First-principles data

- Ir5NiCo4 [P2/m]: DFT (r2SCAN) net moment 1.03 μB/atom
- TcNiO3 [R-3]: r²SCAN+U bulk modulus 190 GPa
- K2Cd4MnO16ClH8 [P2_1]: DFT (r2SCAN) density 3.66 g/cm³, energy above competing phases 29 meV/atom, cohesive energy 3.47 eV/atom
- Y6B [R-3], no spin: DFT (r2SCAN) calculated band gap 0.00 eV
- PdFe3 [Pm-3n]: DFT (r2SCAN) volume 13.1 Å³/atom; vs experiment: PdFe3 (Pm-3m): volume 13.91 Å³/atom (diffraction)
- GeV3OS4 [P-1]: r²SCAN+rVV10 volume 16.6 Å³/atom
- FeN2 [Pa-3]: hybrid DFT (HSE06) calculated band gap 0.00 eV
- Cs5GeO3(NH)(NH2) [C2/m]: G₀W₀@r²SCAN, before the exciton calculated band gap by G0W0, before the exciton 3.92 eV
- La2TbTiO6 [Pmmm]: r²SCAN+U (remark: 4f moments left out) net moment 0.00 μB/atom
- In2Te5(I) [Cc]: r²SCAN+rVV10 net moment 0.00 μB/atom
- Ti4MoNi3 [Cmcm]: DFT-PBEsol (remark: the magnetic order is undecided) net moment 0.02 μB/atom
- ordered Ge0.5Si0.5Se2 [P2_1/c]: r²SCAN+rVV10 calculated band gap 1.91 eV
- NiAlSb [Pmma], no spin: r²SCAN+rVV10 energy of formation -0.37 eV/atom
- PdDy2GeO6 [P-1]: DFT (r2SCAN) (remark: 4f moments left out) net moment 0.00 μB/atom
- V2HfMg2O6 [Pnma], double counting: following, bands: pbesol, kelvin: 600: PBEsol+DMFT at 600 K, paramagnetic gap of the paramagnet by DMFT 2.3 eV, paramagnet's largest lasting local moment along one axis by DMFT 2.87 μB, largest instantaneous local moment along one axis by DMFT 2.96 μB
- GaVTi2 [F-43m], (331) surface plane: DFT (r2SCAN) surface energy 1.86 J/m2
- Ba2SrCa2B3O9Cl [C222_1]: DD-RSH-CAM with spin-orbit coupling calculated band gap 7.66 eV
- GaLiI4 [P2_1/c], (111) surface plane: r²SCAN+rVV10 surface energy 0.19 J/m2
- AlF [P1]: DFT (r2SCAN) energy of formation -2.52 eV/atom
- Sr2CoSe4 [P21/c]: DFT (r2SCAN) volume 26.3 Å³/atom
- In3GdO6 [Ibca]: DFT (r2SCAN) (remark: the magnetic order is undecided) net moment 0.70 μB/atom
- GaCuBaP2 [P3m1]: DFT (r2SCAN) volume 21.6 Å³/atom
- SnCoF7 [P2_1/c]: HSE06+D3 volume 13.6 Å³/atom
- MoZr3N6 [P4_2/nnm]: DFT (r2SCAN) net moment 0.00 μB/atom
- RuCrP [P-62m]: DFT (r2SCAN) volume 13.2 Å³/atom
- 1T-NbTe2, no spin: r²SCAN+rVV10 volume 27.1 Å³/atom; vs experiment: NbTe2 (C2/m): volume 26.20 Å³/atom (diffraction)
- Mn2MoC [Pnma], j: 0.95, double counting: fixed, bands: r2scan, kelvin: 600: r²SCAN+DMFT at 600 K with J = 0.95 eV and a fixed double counting magnetic ions' share of the states at the poorer edge of the gap by DMFT, taken as 0 if there is no gap or a wide band sets it 0.00 %
- AcMgAgBiAs [P3m1], (01-12) surface: r²SCAN+rVV10 surface energy 0.71 J/m2
- CrFe2Ni3O7F [Imma]: r²SCAN+U bulk modulus 179 GPa
- Hf3Si [I-4]: DFT (r2SCAN) density 11.79 g/cm³, energy above competing phases 54 meV/atom, cohesive energy 6.48 eV/atom, states at Fermi level 0.92 per eV per atom
- Sc2Nb3Mn9Al [C2]: DFT (r2SCAN) bulk modulus 86 GPa
- W3SiN6 [P6_3/mcm]: DFT (r2SCAN) energy of formation -0.45 eV/atom